How well do first-principles methods describe SbCl3F2 (I4)?

Volume. Calculations give 24.72 Å³/atom with r2SCAN+D4 and 24.01 Å³/atom with r2SCAN+rVV10. Measurements give 24.89 Å³/atom (diffraction).